Calculated properties

Compound, Symmetry, Case, Theory, Remark, Calculated band gap [eV], measured
Sc₂TiNbGe₂(001), P-4m2, 7.3 Å thick, TASK, -, 0.00, -
AgAuS2, C2/m, -, r²SCAN+SOC, doubtful: the gap is so narrow that the bands may be crossed or inverted, 0.09, -
CdAl4As4S, Cm, -, HSE06, -, 2.28, -
Cd2Hg4S3Se3, Cm, -, PBEsol, -, 0.00, -
SnGeS2Se2, P222, -, HSE06+D3(BJ), -, 2.37, -
TiRu₆Si₅(010), Cmmm, 6.2 Å thick, HSE06, -, 0.00, -
Ba3Sr2Pt, Immm, "(100) surface, 8.8 Å film", PBEsol, -, 0.00, -
pyrite-type lead dioxide(110), -, 3.8 Å thick, HSE06, -, 1.94, "bulk PbO2 (β, P42/mnm): optical gap = 1.7 eV"
Mg₃CdSe₄, P-43m, -, HSE06, -, 2.97, -
Ba₂OsH₆(111), Fm-3m, 18.4 Å thick, N12-SX, -, 1.93, -
In₃GaAl₂N₆(100), C2, 14.9 Å thick, HSE06, -, 1.94, -
TaPt₂, -, "(001) surface slab, ~8 Å thick ({11-20} of the parent hexagonal lattice), outermost Ta replaced by Al", r2SCAN, -, 0.00, -
Ti3CN2, P4/nmm, "(001) surface, 12.7 Å film", BEEF-vdW, -, 0.00, -
spinel tin nitride, Fd-3m, -, GW (G0W0@r²SCAN), -, 1.67, "band gap = 1.6 eV (powder, soft X-ray absorption and emission spectroscopy)"
NaPoSe₂(101), I4₁/amd, 10.7 Å thick, r2SCAN, -, 0.00, -
Al2In4N5As, Cm, -, HSE06, -, 0.95, -
SnSiGe2, P-3m1, "(10-10) surface, 14.3 Å film, hydrogen-capped", SOGGA, doubtful: the gap is so narrow that the bands may be crossed or inverted, 0.13, -
Ta (tantalum), P6₃/mmc, "(0001) face, 9.3 Å thick", HSE06, -, 0.00, "bulk Ta (Im-3m): band gap = 0 eV (a metal, no gap)"
RbSrSb(100), P4/nmm, 5.6 Å thick, HSEsol, -, 1.14, -
HfSbTe(100), Immm, 7.7 Å thick, HSE06, -, 0.00, -
MgHfAs₂, -, "(11-20) surface slab, around 8 Å in thickness, indices relative to the ordered structure's axes, outermost As exchanged for Sb", HSE06, -, 0.00, -
MoNiB₂, -, "(001) surface slab, around 13 Å in thickness, indices relative to the ordered structure's axes, outermost Ni exchanged for Ir", HSE06, -, 0.00, -
SrAg₂Te₂(10-11), P-3m1, 3.5 Å thick, HSE06, -, 1.75, -
Sr₃RhN₃(0001), P6₃/m, 7.9 Å thick, HSE06, -, 0.00, -